Simulation summary

At the HSE06 level, NbRbOBr4 (space group C2) shows a computed least direct gap of 2.89 eV.

According to HSE06, Ta7Sr4Na5O24 (space group R3) has a computed least direct gap of 4.51 eV.

According to r2SCAN, ordered LiSn0.5Ge0.5O2 (space group Cm) has a computed least direct gap of 3.36 eV.

According to HSE06, PbSb2O6-type CaSb2O6 has a computed least direct gap of 5.25 eV, a density of 5.23 g/cm³ and an energy above competing phases of -98 meV/atom.

According to HSE06, Ba2YPaO6 (space group Fm-3m) has a computed least direct gap of 5.56 eV.

At the r2SCAN level, W2Na2O7 (space group Cmce) shows a computed least direct gap of 4.37 eV.

According to HSE06, YP12I3 (space group P-1) has a computed least direct gap of 0.53 eV.

According to HSE06, AuK2As (space group Cmcm) has a computed least direct gap of 1.57 eV.

According to HSE06, CoMg2H5 (space group I4mm) has a computed least direct gap of 2.65 eV.

According to HSE06, SnTiSrBaO6 (space group F-43m) has a computed least direct gap of 4.83 eV.

According to HSE06, ordered MnSe0.5S0.5 (space group R-3m) has a computed least direct gap of 3.12 eV.

According to r2SCAN, MgSnN2 (space group Pna21) has a computed least direct gap of 1.58 eV. When MgSnN2 (alloy, Fm-3m) is measured, the band gap is 2.3 eV.